{"compound": "Ta₄Mo", "system": "film with its surfaces parallel to the (001) planes, about 8 Å thick ({100} on the underlying cubic axes), with Zr for the outermost Ta", "method": "PBEsol", "near-EF spin polarization [%]": 7.91, "maximum site-projected spin moment [μ_B]": 0.095}
{"compound": "Ca₂MnIr₄P₃", "space_group": "P-4m2", "method": "MS1", "remark": "not the ground state", "electronic density of states near the Fermi level (within about 0.4 eV) [states/eV per atom]": 0.473, "near-EF spin polarization [%]": 5.36, "maximum site-projected spin moment [μ_B]": 3.541}
{"compound": "BaB6", "space_group": "Pm-3m", "system": "(311) surface, 5.1 Å film", "method": "r2SCAN+rVV10+SOC", "remark": "doubtful: it includes the strain energy of another functional's geometry", "E_surf [J/m2]": 2.3}
{"compound": "Sc₄Ir₂Pt", "space_group": "R-3m", "method": "PBEsol", "electronic density of states near the Fermi level (within about 0.2 eV) [states/eV per atom]": 0.508}
{"compound": "ordered Cd₀.₄Zn₀.₆Se", "space_group": "I-4m2", "system": "zinc-site gold (Au_Zn) (site 1 of 2), 1 in 9", "method": "MS-PBEl", "remark": "doubtful: it includes the strain energy of another functional's geometry", "substitutional energy [eV]": 2.2}
{"compound": "TaNiGa", "system": "(110) film, about 12 Å thick, with Al for the outermost Ga", "method": "r²SCAN", "calculated energy band gap [eV]": 0.0}
{"compound": "Sr₃RuC₄(010)", "space_group": "C2/m", "system": "3.7 Å film", "method": "r²SCAN", "E_vac − E_CBM [eV]": 1.5}
{"compound": "Sb₂SeTe₂", "space_group": "P2/m", "method": "vdW-DF3-opt2", "mean atomic volume [Å3/atom]": 31, "experiment": "Sb2SeTe2 (R-3m): volume 30.32 Å³/atom (302 K, diffraction)"}